crystal, space group, system, theory, remark, result, lab value
Al3 As2 In2 Sb3, R3m, -, r2SCAN+D4, -, calculated smallest direct gap 0.641 eV, -
rhombohedral double perovskite Ba2BiTaO6, -, "biaxial ε∥ = -2%, (10-10) plane", HISS, "doubtful: the cells may differ in a second way, such as a distortion that only some of them made, so their differences needn't come from the stated change", calculated smallest direct gap 3.825 eV, "Ba2BiTaO6 (R-3): band gap = 3.2 eV (film, 40 nm, optical absorption)"
Ag1 F6 Na1 Pt1, P312, -, M06-SX, -, calculated smallest direct gap 4.542 eV, -
Se6 Sn1 W2, C2/m, -, HISS+SOC, doubtful: the gap is so narrow that the bands may be crossed or inverted, calculated smallest direct gap 0.103 eV, -
Cs5 F2 H3, C2/m, "biaxial ε∥ = -1.2%, (001) plane", OFR2, -, calculated smallest direct gap 2.968 eV, -
H2 N1 Na1, Cm, -, HSE12, -, calculated smallest direct gap 3.900 eV, -
Mg5 O6 Zn1, P4/mmm, "+3% biaxial strain in (001), no Poisson relaxation", LDA, -, calculated smallest direct gap 3.342 eV, -
Al1 Ga1 In1 Sb3, P3m1, -, HSE06, -, calculated smallest direct gap 0.538 eV, -
magnesium hexafluorotitanate, Fm-3m, -, HISS, -, calculated smallest direct gap 7.887 eV, -
Al2 Ge1 S1, I-42d, "biaxial ε∥ = -1%, (110) plane", HSE06, -, "calculated smallest direct gap 2.056 eV; energy relative to the unstrained cell 2.031 meV/atom; mean in-plane stress, positive in tension -1.493 GPa", -
LiNbO3-type magnesium metasilicate, -, -, PBEsol, -, calculated smallest direct gap 5.494 eV, "MgSiO3 (enstatite, Pbca): band gap = 8.8 eV (300 K, normal-incidence specular reflectance)"
cubic CaHfF6, -, -, LDA, -, calculated smallest direct gap 7.372 eV, -
lead sesquioxide, P2_1/c, at a pressure of 8 GPa, r2SCAN50, -, calculated smallest direct gap 4.660 eV, -
Be1 Cd1 Se2, P-4m2, -, HSE06, -, calculated smallest direct gap 2.513 eV, -
In2 N4 Sc1 Y1, P2/m, -, DSH, -, calculated smallest direct gap 3.144 eV, -
half-Heusler TiPtGe, F-43m, "biaxial ε∥ = +1.6%, (001) plane", AM05, -, calculated smallest direct gap 1.690 eV, -